DFT results

Q: What does r2SCAN+U give for monoclinic zinc metavanadate (C2, No. 5)?
A: The volume per atom is 22.0 Å³/atom.

Task: estimate the r²SCAN result for triclinic TlAu(NO₂)₂ (P1̄, No. 2).
Answer: volume per atom 16.9 Å³/atom

Task: estimate the r2SCAN+rVV10 result for Li3SbS4 (I-42m).
Answer: volume per atom 20.3 Å³/atom

Q: What does GGA-PBEsol give for rhombohedral K₂TlRhF₆ (R3, No. 146)?
A: The volume per atom is 17.1 Å³/atom.

Task: estimate the r²SCAN result for rhombohedral Ca₂Co₃Zn₁₄ (R3̄m, No. 166).
Answer: volume per atom 15.1 Å³/atom

Task: estimate the r²SCAN result for monoclinic Li₆BN₃ (Cm, No. 8).
Answer: volume per atom 8.1 Å³/atom

Task: estimate the r²SCAN result for hexagonal CaAgP (P6̄2m, No. 189).
Answer: volume per atom 19.9 Å³/atom
When it is measured, the volume is 19.93 Å³/atom (diffraction).

Task: estimate the r²SCAN result for trigonal ZnNi(CN)₂ (P3m1, No. 156).
Answer: volume per atom 11.5 Å³/atom

Task: estimate the r2SCAN+rVV10 result for BaGa2Se4 (I422).
Answer: volume per atom 28.5 Å³/atom

Task: estimate the GGA-PBE result for triclinic iron tetrafluoride (P1̄, No. 2).
Answer: volume per atom 17.5 Å³/atom

Q: What does GGA-PBE give for cubic potassium hexachloromanganate(IV) (Fm3̄m, No. 225)?
A: The volume per atom is 27.0 Å³/atom.
When K2MnCl6 (Fm-3m) is measured, the volume is 24.92 Å³/atom (diffraction).

Task: estimate the r²SCAN result for orthorhombic ScMn₆Ge₆ (Immm, No. 71).
Answer: volume per atom 14.1 Å³/atom
Measurements on ScMn6Ge6 (P6/mmm) find a volume of 14.33 Å³/atom (diffraction).

Task: estimate the r2SCAN+U result for rhombohedral VTcCl₆ (R3, No. 146).
Answer: volume per atom 24.4 Å³/atom

Q: What does GGA-PBE give for orthorhombic HgAs (Cmce, No. 64) (no spin)?
A: The volume per atom is 32.0 Å³/atom.

Q: What does r²SCAN give for trigonal zinc thioaluminate (P3m1, No. 156)?
A: The volume per atom is 19.7 Å³/atom.
As measured, ZnAl2S4 (Fd-3m) has a volume of 17.88 Å³/atom (diffraction).

Task: estimate the GGA-PBE result for orthorhombic CuSbF₈ (Cmme, No. 67).
Answer: volume per atom 17.3 Å³/atom

Task: estimate the r²SCAN result for tetragonal RuVSbO₆ (P4₂nm, No. 102).
Answer: volume per atom 10.8 Å³/atom

Task: estimate the r2SCAN+rVV10 result for K2PoI6 (P42/m).
Answer: volume per atom 46.3 Å³/atom

Task: estimate the r²SCAN result for triclinic NbIBr₂Cl (P1̄, No. 2).
Answer: volume per atom 32.6 Å³/atom

Task: estimate the r2SCANh result for tetragonal Li₂SrSiS₄ (I4̄2m, No. 121).
Answer: volume per atom 20.5 Å³/atom

Q: What does GGA-PBE give for hexagonal LaIrIn (P6̄2m, No. 189)?
A: The volume per atom is 23.6 Å³/atom.

Task: estimate the GGA-PBE result for CeNi5 (P6/mmm).
Answer: volume per atom 13.8 Å³/atom
When it is measured, the volume is 13.72 Å³/atom (diffraction).

Task: estimate the r²SCAN result for orthorhombic LaYOs₄B₄ (F222, No. 22).
Answer: volume per atom 15.0 Å³/atom

Task: estimate the r²SCAN result for hexagonal Cs₂CdGe (P6₃/mmc, No. 194).
Answer: volume per atom 54.9 Å³/atom